According to DFT-PBEsol, rutile SnO2 (P42/mnm) (remark: without LO-TO splitting) has a maximum zone-center phonon frequency (no LO-TO splitting) of 733 cm⁻¹. In experiments on it, the highest zone-centre phonon is 776 cm⁻¹ (rutile, B2g Raman).
At the optB88-vdW level, L10 NiFe (P4/mmm) (+1% uniaxial strain along [100]) shows a magnetic moment per atom of 1.6 μB per atom. In experiments on unstrained NiFe (alloy, Fm-3m), the saturation moment per atom is 1.64 μB (magnetic induction).
According to PET-MAD-S 1.6 (machine-learned potential), GaAl2N3 (Cm) has a volume per atom of 11 Å3/atom.
According to optB88-vdW, WMoTe4 (P2_1/m) (+2.4% biaxial strain in the (001) plane, other dimensions held) has a density of states within about 0.4 eV of the Fermi energy of 0.354 states/eV per atom.
At the DFT-PBEsol level, TaWMo2N2 (P2_1/m) (-1.5% uniaxial strain along [100]) shows a cell length a of 5.997 Å, a length of lattice vector b of 3.065 Å, a unit-cell parameter c of 7.773 Å, a theoretical density of 13.59 g/cm3, a mean nearest-neighbour (NN) spacing of 2.140 Å and a shortest W nearest-neighbour distance of 2.150 Å.
At the DFT-PBEsol level, PtCoOSe (R3m) shows an E_f of -0.3 eV per atom.
At the DFT (r2SCAN) level, Zn3SeTe2 (C2/m) shows a mean distance d_avg of the 6 nearest atoms from the Zn site of 2.813 Å.
At the DFT-PBE level, Co3PtNi4Si4 (Pm) (+2.4% shear strain between [010] and [100]) shows a mean nearest-neighbour (NN) spacing of 2.311 Å, a shortest Ni nearest-neighbour distance of 2.323 Å and a first-shell Ni bond distance (max.) of 2.792 Å.
At the DFT-PBEsol level, MnFePd3Ni3 (Amm2) shows a density of states within about 0.2 eV of the Fermi energy of 0.671 states/eV per atom, a spin polarization P close to the Fermi level of -44.67 % and a largest on-site spin moment of 3.513 μ_B.
According to DFT-PBE, wurtzite InP (P63mc) has a volume per atom of 26 Å3/atom. As measured, InP (F-43m) has a volume of 25.41 Å³/atom (diffraction).
According to rev-vdW-DF2, Al3B5N8 (Pmm2) has an E_f of -1.0 eV per atom.
According to PET-MAD-S 1.6 (machine-learned potential), HfTiNb2N4 (Pmm2) (-1.5% biaxial strain in the (001) plane) has a volume per atom of 11 Å3/atom.
At the DFT-PBE level, CoNiSb6 (C2/m) (+1% biaxial strain in the (001) plane) shows a cell length a of 13.08 Å, a length of lattice vector b of 9.270 Å, a unit-cell parameter c of 9.194 Å, a theoretical density of 7.188 g/cm3, a mean nearest-neighbour (NN) spacing of 2.561 Å and a shortest Sb nearest-neighbour distance of 2.543 Å.
At the DFT-PBEsol level, Ba2RuTaO6 (P4/mmm) (+3.6% biaxial strain in the (001) plane) shows a volume per atom of 14 Å3/atom.
According to DFT (r2SCAN), silver tetrafluoroaurate (I4/mcm) (-2% biaxial strain in the (001) plane) has a cell length a of 5.590 Å, a unit-cell parameter c of 11.02 Å, a theoretical density of 7.344 g/cm3, a mean nearest-neighbour (NN) spacing of 2.048 Å, a shortest Ag nearest-neighbour distance of 2.472 Å and a first-shell Ag bond distance (max.) of 2.472 Å. Measurements on unstrained AgAuF4 (I4/mcm) find a = 5.791, c = 10.817 Å (synchrotron powder XRD).
According to DFT-PBEsol, CdHgZn2S4 (P1) (Cm order with 54% unlike pairs) has a cell length a of 3.937 Å, a length of lattice vector b of 6.908 Å, a unit-cell parameter c of 6.843 Å, a theoretical density of 5.404 g/cm3 and a mean nearest-neighbour (NN) spacing of 2.373 Å.
According to Stillinger-Weber (force field), Hg5S3SeTe (Imm2) has a bulk modulus K of 57 GPa.
At the DFT (r2SCAN) level, Fe2PtNi (Cmmm) shows a magnetic moment per atom of 1.7 μB per atom.
According to DFT-PBE, scandium orthoaluminate (R3c) has a volume per atom of 10 Å3/atom. In experiments on ScAlO3 (Pnma), the volume is 9.30 Å³/atom (diffraction).
At the PET-OMat-S (machine-learned potential) level, stannic sulfide (Fd-3m) (+2.25% biaxial strain in the (001) plane) shows an E_strain of 4.647 meV atom⁻¹ and a mean in-plane stress σ∥ (positive = tensile) of 1.291 GPa.
According to DFT (r2SCAN), HfMoN2 (C2/m) has a density of states within about 0.2 eV of the Fermi energy of 0.204 states/eV per atom.
According to AM05, TiRuO4 (P-42_1m) (-0.5% uniaxial strain along [001]) has a computed energy band gap of 0.0 eV.
According to rSCAN, HfSn2S6 (C2/m) (at 3 GPa) has a computed Eg^dir of 1.049 eV.
According to DFT (r2SCAN), K2WCl6 (Fm-3m) (+1% biaxial strain in the (001) plane, other dimensions held) has a density of states within about 0.2 eV of the Fermi energy of 1.183 states/eV per atom, an E_strain of 0.404 meV atom⁻¹ and a mean in-plane stress σ∥ (positive = tensile) of 0.386 GPa.
According to DFT-PBEsol, Cd5SeTe4 (Imm2) has an E_f of -0.4 eV per atom.
At the DFT-PBEsol level, carborundum (P6_3/mmc) (remark: doubtful: it includes the strain energy of another functional's geometry) shows an energy relative to the P63mc phase of 711.2 meV atom⁻¹.
At the DFT-PBE level, thortveitite-type YDS (-1.6% biaxial strain in the (100) plane) shows a volume per atom of 13 Å3/atom. In the lab, unstrained Y2Si2O7 (C2/m) shows a volume of 12.92 Å³/atom (280 K, diffraction).
According to GFN1-xTB (tight binding), Mo2SSe3 (P3m1) (+2% biaxial strain in the (0001) plane) (remark: doubtful: it relaxed to a cell whose proportions differ from the given one's by over 8%) has a direction-averaged hole mass mh (harmonic mean) of 1.267 m_e, an E_strain of 7.429 meV atom⁻¹ and a mean in-plane stress σ∥ (positive = tensile) of 2.986 GPa.
According to LAK, Ti2AlC MAX phase (P63/mmc) has a density of states within about 0.2 eV of the Fermi energy of 0.316 states/eV per atom.
According to DFT-PBE, Ga2AlSb3 (I-4m2) has a polycrystalline shear modulus in the Voigt-Reuss-Hill approximation of 29.16 GPa, an E_VRH of 72.40 GPa, a c11 of 90.31 GPa, a c12 of 17.04 GPa and a c13 of 32.89 GPa.
According to DFT (r2SCAN), In4Al2As5Sb (Cm) (-1% biaxial strain in the (100) plane) has a computed Eg^dir of 0.613 eV.
According to HSE06@PBE, a sheet of WSeTe (+2.4% biaxial strain in its plane) (remark: doubtful) has an ionization potential (IP) of 5.5 eV.